DFT results

Compound & Symmetry & System & experiment & Method & Remark & Result \\
\hline
ReTaW$_2$S$_8$ & P$\bar{6}$m2 & - & - & optB88-vdW & - & net magnetization 0.02 μB per atom \\
CuRuCo$_6$Ta$_4$ & Cm & - & - & DFT-PBEsol & - & N(E) within ~0.4 eV of E$_F$ 1.283 states/eV per atom; spin polarization near the Fermi level -6.42 %; maximum spin magnetic moment on a single atom 0.790 μB \\
Pt$_2$Al$_3$ & P$\bar{3}$m1 & - & a = 4.208, c = 5.172 Å (Ni2Al3 type); Pt2Al3 (phase not stated): density = 9.862 g/cm³ (phase stable below 1794 K, X-ray) & DFT-PBE & - & calculated density 9.611 g cm⁻³; average distance from each atom to its closest neighbor 2.528 angstrom; cell parameter a 4.241 angstrom; unit cell dimension c 5.226 angstrom; ⟨d$_{NN}$⟩ (Pt site, 11-fold coordination) 2.722 angstrom \\
Ca2ZrSnO6 & P4/mmm & - & - & WC & - & average electron effective mass 0.32 m₀ \\
ordered VS$_{1.5}$Te$_{0.5}$ & Imm2 & - & - & PBE+D3(BJ) & - & mean atomic volume 18.1 Å³/atom \\
W$_2$Hf$_2$N$_5$ & C2/m & +3% biaxial strain in the (001) plane & - & DFT (LDA) & - & N(E) within ~0.2 eV of E$_F$ 0.233 states/eV per atom; strain energy per atom 34.06 meV per atom; direction-averaged in-plane stress σ$_{ip}$ (positive for tension) 16.05 GPa \\
BiSnSbS$_4$ & - & two-dimensional structure & - & DFT-HSE06 & - & computed E$_{gap}$ 0.90 eV \\
AlTaO4 & Cmmm & - & - & DFT-HSE06 & - & computed min. direct gap 3.411 eV \\
InAlP2 & R3m & - & In0.5Al0.5P (zincblende random alloy, F-43m): smallest direct gap = 2.6 eV (film, low-temperature optical absorption) & HSE03 & - & computed min. direct gap 1.831 eV \\
zinc-blende ZnS & F-43m & at 6 GPa & ZnS (sphalerite, F-43m) at ambient pressure: static permittivity = 8.3 (at 10^12 Hz) & DFT-PBEsol & - & static dielectric constant 8.3 \\
Pd3Ag3Sn2 & P4mm & at 10 GPa & - & r2SCAN+D3(BJ) & - & N(E) within ~0.2 eV of E$_F$ 0.316 states/eV per atom \\
orthorhombic potassium niobate & - & started as Amm2 & - & GW (G0W0@PBE) & - & computed min. direct gap 4.357 eV \\
Ge$_5$Sn & P3m1 & - & - & LAK & - & E$_f$ 0.05 eV/atom \\
SnCdSe$_2$ & P4mm & - & - & DFT-PBEsol & - & N(E) within ~0.2 eV of E$_F$ 0.219 states/eV per atom; average Fermi velocity 4.416 10⁵ m/s \\
ordered NbS$_{0.5}$Se$_{1.5}$ & P3m1 & - & - & PBE+D3(BJ) & - & computed E$_{gap}$ 0.00 eV \\
ilmenite cadmium metastannate & R$\bar{3}$ & -1% biaxial strain in the (0001) plane & - & DFT-PBEsol & doubtful & harmonic mean of the directional hole effective masses 2.292 m₀ \\
SnTiCa$_2$O$_6$ & P4/mmm & - & - & DFT-PBEsol & - & E$_f$ -2.66 eV/atom \\
ZrClF & P6$_3$/mmc & on the lattice of TiClF & - & DFT-PBEsol & - & N(E) within ~0.2 eV of E$_F$ 0.833 states/eV per atom \\
NiO (nickel oxide) & - & two-dimensional structure & - & DFT-PBEsol & - & net magnetization 0.54 μB per atom \\
WS3 & P6/mmm & - & - & DFT-r2SCAN & doubtful: it includes the strain energy of another functional's geometry & E$_f$ -0.06 eV/atom \\
FeCrAs$_2$ & P$\bar{3}$m1 & +0.5% biaxial strain in the (0001) plane & - & WC & - & net magnetization 0.62 μB per atom \\
NiPd & P$\bar{6}$m2 & no spin & - & DFT-PBE & - & total energy minus that of the run with ferromagnetic starting moments 99.77 meV per Ni atom \\
Ag$_4$NaSb$_2$ & R$\bar{3}$m & +1.5% uniaxial strain along [1-100] & - & DFT-PBEsol & - & N(E) within ~0.2 eV of E$_F$ 0.285 states/eV per atom; strain energy per atom 0.536 meV per atom; uniaxial stress (tension positive) 0.558 GPa \\
PbHfO$_3$ (lead hafnate) & P4mm & - & - & DFT-PBEsol & - & calculated density 10.28 g cm⁻³; average distance from each atom to its closest neighbor 2.134 angstrom; cell parameter a 4.097 angstrom; unit cell dimension c 4.172 angstrom; minimum pair distance r$_{min}$ around Pb sites 2.572 angstrom \\
VSiC$_2$ & P3m1 & on the lattice of NbSiC2 & - & DFT-PBEsol & - & N(E) within ~0.4 eV of E$_F$ 0.559 states/eV per atom \\
WMo2ReS8 & - & sheet, -1.2% biaxial strain in its plane & - & DFT-PBE & - & N(E) within ~0.2 eV of E$_F$ 0.408 states/eV per atom; strain energy per atom 3.595 meV per atom; mean normal membrane stress (tension positive) -1.500 N/m \\
WTiO$_5$ & Amm2 & -3% biaxial strain in the (100) plane & - & DFT-PBE & - & mean atomic volume 12.6 Å³/atom \\
Cu2In2SSe3 & C2 & - & - & DFT (LDA) & - & E$_f$ -0.45 eV/atom \\
NiPtRu$_2$Ge$_4$ & Pm & +1.6% biaxial strain in the (001) plane & - & MACE-MPA-0+D3(BJ) (machine-learned potential) & - & mean atomic volume 15.0 Å³/atom \\
LiScTa & P63/mmc & - & - & LDA+U & - & computed E$_{gap}$ 0.00 eV \\
HfZr3Si4 & Pm & - & - & PET-OMAD-S (machine-learned potential) & - & mean atomic volume 17.1 Å³/atom \\
CuNi$_2$Ir & Cmcm & - & - & DFT-PBE & - & mean atomic volume 12.1 Å³/atom \\